Calculated properties

Ti2SSeTe2 [Pm] by rVV10 -> bulk modulus K 34 GPa
orthorhombic InGaGe2O7 [Imma] by DFT (PBEsol) -> atomic volume 10.1 Å3/atom
monoclinic InB3Sb2As2 [Cm] by PET-OMAD-S (machine-learned potential) -> atomic volume 18.8 Å3/atom
rhombohedral Rb3SbF6 [R3] by r2SCAN meta-GGA -> lattice parameter a 6.835 Å, ρ_calc 3.968 g/cc, mean nearest-neighbor separation 2.337 Å, mean interatomic distance between rubidium and its 6 nearest neighbouring atoms 2.816 Å
tetragonal ordered Mg0.5Cd0.25Zn0.25S [P-4m2] by PET-OMat-S+D3(BJ) (machine-learned potential) -> bulk modulus K 63 GPa
alpha-SnSe [Pnma], under uniaxial strain of -0.8% in the [100] direction by DFT-LDA -> atomic volume 25.5 Å3/atom [experiment: unstrained SnSe (Fm-3m): volume = 27.27 Å³/atom (diffraction)]
monoclinic KO3 [P21] by MACE-MPA-0 (machine-learned potential) (remark: doubtful: it relaxed to a cell whose proportions differ from the given one's by over 8%; without LO-TO splitting) -> highest Γ-point phonon frequency 977 cm⁻¹
GeSe [I4/m] by rVV10 -> atomic volume 29.2 Å3/atom [experiment: GeSe (Pnma): volume = 22.57 Å³/atom (diffraction)]
tetragonal TiCuGeSi [P4/nmm] by SevenNet-l3i5 (machine-learned potential) -> lowest optical-branch frequency at the BZ center (negative for an imaginary mode) 92.41 cm⁻¹
KNaZn3O4 [Cm] by MACE-MPA-0 (machine-learned potential) -> atomic volume 14.2 Å3/atom
trigonal V2Fe [P-3m1], 2.5 GPa by HISS -> lowest optical-branch frequency at the BZ center (negative for an imaginary mode) 275.6 cm⁻¹
monoclinic Y2Ge2O7 [C2/m] by r2SCAN+D3(BJ) -> atomic volume 14.0 Å3/atom [experiment: Y2Ge2O7 (P41212): volume = 13.02 Å³/atom (diffraction)]
thortveitite (Sc2Si2O7) by DFT (PBEsol) -> atomic volume 11.5 Å3/atom [experiment: volume = 11.47 Å³/atom (diffraction)]
ScAlO3 [P21/m], +1.5% biaxial strain in the (100) plane by DFT (PBEsol) (remark: without LO-TO splitting) -> highest Γ-point phonon frequency 782 cm⁻¹
AlInSi2O7 [C2] by r2SCAN meta-GGA -> bulk modulus K 184 GPa
triclinic Al3InN2PAs [P1] by HSE06 hybrid DFT -> atomic volume 16.2 Å3/atom